First-principles data

Within MS2, Heusler TiCo₂Sn (Fm-3m) is found to have a density of electronic states g(E) within roughly 0.2 eV on either side of the Fermi level of 0.231 states/eV per atom, an average band velocity magnitude at E_F of 4.503 10⁵ m/s, a degree of spin polarisation around E_F of 99.88 % and a max. atomic spin moment m_s of 1.123 Bohr magnetons. Experiment gives it an ordered moment of 1.03 μB (for Co, Moment per Co). Within LDA, BaScSi (P4/nmm) is found to have a cell volume per atom of 27.1 Å^3/atom. Within PBEsol+DMFT, NbWSiC₃ (P3m1) is found to have a largest screened d-shell local moment in the paramagnetic phase of 0.086 Bohr magnetons, a maximum instantaneous local moment of a d shell of 1.621 Bohr magnetons and a quasiparticle mass enhancement of 1.030. Cs2HgGeSe4 (I-42m) (-2.4% uniaxial strain along [110]) was studied in r2SCAN, where its static dielectric constant equals 9.6. TiPtCu₄ (F-43m) was studied in r²SCAN-L, where its formation energy equals -0.26 eV atom⁻¹. cristobalite-type GeO₂ (P4₁2₁2) (under biaxial strain of +1% in the (110) plane) was studied in LDA, where its E(ε) − E(0) equals 0.406 meV/atom and its mean in-plane stress (negative in compression) equals 0.445 GPa. Within BLYP+SOC, CuIn₂PSe₂ (I-4m2) is found to have a cell volume per atom of 27.5 Å^3/atom. Within rVV10, SnSc₄S₇ (P-3m1) is found to have a formation energy of -1.76 eV atom⁻¹. AgPd2Sn (P4/mmm) was studied in optB88-vdW (remark: doubtful: it includes the strain energy of another functional's geometry), where its formation energy referenced to the Pm-3m phases of Pd₃Sn and Ag₃Sn equals -6.547 meV/atom. Cu₂In (C2/c) (under biaxial strain of +2.4% in the (010) plane, other dimensions fixed) was studied in PBEsol, where its lowest Γ-point phonon frequency excluding acoustic modes (imaginary reported as negative) equals 35.54 cm^-1. Within LC-ωPBE, NaScGeBr₃Cl₃ (P1) is found to have a theoretical E_gap of 9.05 eV. ordered In₀.₅Al₀.₅As₀.₂₅Sb₀.₇₅ (P-4m2) (lattice fixed to that of In₂Al₂PSb₃) was studied in HSE06, where its theoretical lowest direct bandgap equals 1.096 eV. Nb4Mo (I4/m) (-1% biaxial strain in the (001) plane) was studied in r2SCAN, where its a-axis lattice constant equals 7.272 Å, its unit-cell parameter c equals 3.277 Å, its mass density equals 8.960 g/cm^3, its avg. NN distance r_NN equals 2.782 Å, its minimum distance from Nb to its nearest neighbors equals 2.782 Å and its longest Nb–neighbour distance in the first coordination sphere equals 3.307 Å. Mn₂RhIn (F-43m) (lattice fixed to that of Mn₂CoIn) was studied in r2SCAN, where its avg. NN distance r_NN equals 2.672 Å and its mean distance between the rhodium site and the 8 closest atoms equals 2.672 Å. Within OFR2, Mg3Rh2Ir (Cmmm) is found to have a density of electronic states g(E) within roughly 0.2 eV on either side of the Fermi level of 0.730 states/eV per atom. Within PBEsol, SnSi3 (Pmma) (-1% uniaxial strain along [001]) is found to have a density of electronic states g(E) within roughly 0.2 eV on either side of the Fermi level of 0.148 states/eV per atom, an E(ε) − E(0) of 0.584 meV/atom and a longitudinal stress in uniaxial tension (+) or compression (−) of -0.731 GPa. Within r²SCAN+D3(BJ), ZnHg2Te3 (I-4m2) is found to have a cell volume per atom of 32.4 Å^3/atom. Within MS-PBEl, Ta₆CN₂ (P-31m) is found to have a density of electronic states g(E) within roughly 0.2 eV on either side of the Fermi level of 0.315 states/eV per atom. Zn₃S₂Te (P3m1) was studied in r2SCAN, where its mass density equals 4.787 g/cm^3, its avg. NN distance r_NN equals 2.378 Å, its a-axis lattice constant equals 3.987 Å, its unit-cell parameter c equals 9.773 Å and its mean distance between the zinc site and the 4 closest atoms equals 2.447 Å. Within DD-PBE0, 2H-GaS (uniaxially strained by +3% along [11-20]) is found to have a theoretical E_gap of 2.31 eV. Experimentally, unstrained GaS (P63/mmc) has a band gap of 2.5 eV. ZnTe (I4/m) was studied in r2SCAN, where its highest phonon frequency at q = 0 for the cell used in the calculation equals 207.0 cm^-1. SnZn₃SSe₃ (P3m1) was studied in PBEsol (remark: doubtful: the gap is so narrow that the bands may be inverted), where its electron effective mass m* equals 0.66 m_0. CdAs2 (I4122) (-2% biaxial strain in the (001) plane) was studied in PBEsol, where its a-axis lattice constant equals 7.800 Å, its unit-cell parameter c equals 4.752 Å, its mass density equals 6.024 g/cm^3, its avg. NN distance r_NN equals 2.528 Å, its minimum distance from As to its nearest neighbors equals 2.454 Å and its longest As–neighbour distance in the first coordination sphere equals 2.677 Å. Experimentally, unstrained CdAs2 (tetragonal, I4122) has a = 7.95, c = 4.68 Å and a density of 5.88 g/cm³. NaLi₂TaSSe₃ (Cm) was studied in r2SCAN, where its mean nearest-neighbour (NN) distance of lithium for a coordination number of 4 equals 2.591 Å and its mean nearest-neighbour (NN) distance of sodium for a coordination number of 4 equals 2.931 Å.